Computed values

formula; symmetry; system; functional; remark; result; experiment
Ni2Au; Immm; -; r2SCAN; the magnetic order is undecided; "site magnetic moment (max.) 0.75 Bohr magnetons; μ_0M 0.00 T; absolute DOS spin polarization at E_F 0.00 %; energy by which FM order is favored over the best competing order -3 meV per magnetic atom"; -
HfLi2TeO6; R3, no. 146; -; QSGW with the vertex; -; "quasiparticle band gap from QSGW including vertex corrections 6.64 eV; smallest direct gap in vertex-corrected quasiparticle self-consistent GW 7.03 eV"; band gap 3.98 eV (powder)
SnMnAs2; I-42d, no. 122; -; r²SCAN+rVV10; -; ΔE_f -0.22 eV/atom; -
TiMnCaN3; Pnma, no. 62; -; r²SCAN+rVV10; -; ΔE_f -1.36 eV/atom; -
Pd3CoMoP5; P4/nmm, no. 129; -; r²SCAN+rVV10; -; ΔE_f -0.20 eV/atom; -
Li4RhBeH4; P4/nmm; -; a learned potential, on a structure that the potential relaxed and DFT didn't; -; "equilibrium volume V_0 from ML force field relaxation only (no DFT relaxation) 8.59 A^3/atom; MLIP formation energy (MLIP-relaxed structure, no DFT relaxation) -0.382 eV/atom; ΔE_MLIP vs. competing phases (MLIP-relaxed, not DFT-relaxed) 124 meV/atom"; -
ordered Cr2Se0.5S2.5; C2, no. 5; transition: Curie; HSE06 fit to orders, Monte Carlo; -; Curie temperature from HSE06 energy mapping 274 K; -
BaLaFe4As4; P4/mmm; (103) surface; r2SCAN; -; specific surface energy 0.71 J/m²; -
Al3MnCa2; P63/mmc, no. 194; (11-20) face; r2SCAN; -; work function 3.69 eV; -
Rh3CoO6; C2, no. 5; -; r²SCAN+U; -; "site magnetic moment (max.) 2.48 Bohr magnetons; μ_0M 0.22 T; absolute DOS spin polarization at E_F 87 %; energy by which FM order is favored over the best competing order 16 meV per magnetic atom"; -
Ag2ZnPtO4; P2/c; no spin; r2SCAN; -; theoretical band-gap energy 1.24 eV; -
Ni4Co3MnB4; P-3m1, no. 164; -; r2SCAN; -; ΔE_f -0.01 eV/atom; -
Ti4Mn3Li8O15; Cm, no. 8; -; r²SCAN+U; -; "magnetisation μ₀M with spins free to rotate 0.00 T; resultant moment per magnetic site with spin orientations relaxed 0.00 Bohr magnetons"; -
ordered In0.5Ga0.5O; I-43m, no. 217; -; the learned potential PET-MAD, at its own relaxed structure and not DFT's; -; "mean atomic volume of the MLFF-optimized structure 16.56 A^3/atom; MLFF-predicted E_form after MLFF relaxation -1.501 eV/atom; MLIP energy above competing phases (MLIP-relaxed structures) 194 meV/atom"; -
In2B3; C2/m, no. 12; -; PET-MAD, harmonic, on a structure that the potential relaxed and DFT didn't; -; "frequency of the softest zone-centre optic mode with a machine-learning interatomic potential (negative when imaginary) -3 cm^-1; ML-potential frequency of the top Gamma-point phonon excluding the LO shift 985 cm^-1; lowest cell-doubling zone-boundary phonon frequency (MLIP, imaginary modes shown as negative) -3 cm^-1; upper limit of the phonon spectrum predicted by an ML potential 997 cm^-1"; -
SnZrGe; P4/nmm, no. 129; -; r2SCAN; -; "mass per unit volume 7.30 g cm⁻³; energy relative to the most stable decomposition products 190 meV/atom; cohesive energy (E_coh) 4.67 eV/atom; density of states at the Fermi level 0.57 per eV per atom"; -